Simulation summary

| formula | space group | case | measured | theory | result |
|---|---|---|---|---|---|
| trigonal Zr₄Al₂CN | P3̄m1, No. 164 | uniaxially strained by -1.5% along [112̄0] | - | PBEsol | cell parameter a 3.256 Å; lattice constant c 14.43 Å; volumetric mass density 5.627 g/cm3; average nearest-neighbor distance 2.434 Å; minimum distance from Al to its nearest neighbors 2.983 Å; maximum distance from Al to its first-shell neighbors 3.256 Å |
| cubic Li₃MoI₆ | Fm3̄m, No. 225 | P = 15 GPa | - | PBEsol | cell parameter a 9.979 Å; volumetric mass density 5.870 g/cm3; average nearest-neighbor distance 2.669 Å |
| Nb3RuCN2 | I4mm | at 2 GPa | - | r2SCAN | cell parameter a 4.374 Å; lattice constant c 8.561 Å; volumetric mass density 8.511 g/cm3; average nearest-neighbor distance 2.147 Å; minimum distance from N to its nearest neighbors 2.122 Å; maximum distance from N to its first-shell neighbors 2.193 Å |
| B27 TiSi | - | - | a = 6.55, b = 3.64, c = 4.99 Å (published cell of synthetic TiSi, on the paper's own axes), density = 4.34 g/cm³ (orthorhombic, printed as specific gravity) | PBE | cell parameter a 6.532 Å; lattice parameter b 3.647 Å; lattice constant c 5.006 Å; volumetric mass density 4.230 g/cm3; average nearest-neighbor distance 2.487 Å |